## zinc-blende GaP (space group F-43m), Sn substituting for Ga, 1 in 16
PBEsol results
theoretical widest gap near the Fermi level: 1.234 eV
theoretical gap between filled and empty levels: 0.000 eV
observed: undoped GaP (F-43m): band gap 2.26 eV (300 K)

## NbScSi₂ (space group Pmn2₁)
MS2 results
remark: doubtful: it includes the strain energy of another functional's geometry
formation energy: -0.66 eV per atom

## GeBi₃SbSe₇ (space group P3m1), neutral antimony on the selenium site (site 5 of 7), supercell size: 36 atoms, reference: pure elements
r2SCAN+rVV10 results
formation energy: 1.68 eV

## Pt₄Y₃ (space group R-3), silver substituting for platinum (site 1 of 3), 1/16 substitution
PBEsol results
density of states within about 0.4 eV of the Fermi level: 0.466 states/eV per atom

## PtCoW₂P₂ (space group Pmn2₁), (100)-oriented surface, 4.0-Å-thick slab
PBE results
work function: 4.97 eV

## W₂VSi₆ (space group Immm), (110)-oriented surface, 8.8-Å-thick slab
PBEsol results
work function: 5.04 eV

## PbSiGe₂ (space group Pmn2₁), bismuth substituting for lead, 25% Bi doping
PBE results
lattice constant a: 4.217 Å
lattice constant b: 8.606 Å
lattice constant c: 6.015 Å
mean distance from the doped site to its 4 nearest neighbours: 2.819 Å
change in volume per atom: 1.004 %

## otavite (CdCO₃) (space group R-3c)
PBEsol results
volume: 11.5 Å³ per atom
observed: volume 11.39 Å³/atom (diffraction)

## CdCl₂, sulfur substituting for chlorine in a sheet, 1/24 substitution
LDA results
net spin moment of the cell: 1 μB
largest spin moment on one atom: 0.745 μB

## α-quartz SiO₂, (0001)-oriented surface, 5.5-Å-thick slab
PBE results
remark: doubtful: it includes the strain energy of another functional's geometry
surface energy: 2.18 J/m²
observed: SiO2 (quartz, P3121): mean surface energy 0.78 J/m² (powder)

## PdCo₄ (space group Immm), (010)-oriented surface, 7.1-Å-thick slab
PBE results
mean distance to the nearest neighbour: 2.424 Å
distance between the film's outermost nuclei: 5.368 Å
shortest distance between two atoms: 2.350 Å

## MgZnO2 (space group R-3m), neutral Mg-on-Zn antisite, 28-atom cell, from the pure elements
PBE results
formation energy: -2.66 eV

## Bi₂Sb₄Te₉ (space group C2/m), 2D form, thickness 1 layer
LDA results
remark: doubtful: it includes the strain energy of another functional's geometry
formation energy: -0.09 eV per atom

## GeSi3 (space group C2/m), (100) surface, 19.0 Å film, hydrogen-capped
PBEsol results
electron affinity: 3.90 eV

## Ta₂HfC₃ (space group Immm)
r2SCAN results
volume: 11.5 Å³ per atom

## CuPt-ordered AlGaAs₂
HSE06@PBE results
theoretical band gap: 1.32 eV